## monoclinic Hg3Zn2(PO4)2 (No. 14)
DFT-HSE06 results
calculated band gap: 3.21 eV

## TlPt3O4 (Fm-3m)
DFT-r2SCAN results
volume: 14.2 Å³ per atom

## 2H-CuAlO2
DFT-r2SCAN results
electronic permittivity: 5.25
lowest optical vibration at Γ: 77 cm⁻¹
highest vibration at Γ, with the longitudinal shift: 881 cm⁻¹
mean frequency of the polar vibrations: 412 cm⁻¹
expt.: CuAlO2 (R-3m): electronic permittivity = 5.1 (single crystal, in the basal plane, fit to refractive-index dispersion from interference fringes)

## rhombohedral Sm2CuCoO6 (No. 148)
DFT-r2SCAN results
volume: 10.8 Å³ per atom

## AgI (Fm-3m)
r2SCAN+rVV10 results
electron effective mass: 0.28 electron masses
expt.: AgI (phase not stated): electron mass = 0.53 m_e (weighted average over directions)

## trigonal PbZnTe2 (No. 156)
r2SCAN with spin-orbit coupling results
spin splitting at the conduction edge in r2SCAN: 497 meV
share of the valence edge's spins on one axis in r2SCAN: 50 %
spin splitting at the valence edge in r2SCAN: 226 meV
linear coefficient of the valence edge's spin splitting in r2SCAN: 2.02 eV Å
valley splitting of the valence edge in r2SCAN: 0.000 meV

## monoclinic AgAuO3 (No. 9)
r2SCAN+rVV10 results
formation energy: -0.15 eV per atom

## HgCd3S4 (C2/m)
r2SCAN+rVV10 results
formation energy: -0.53 eV per atom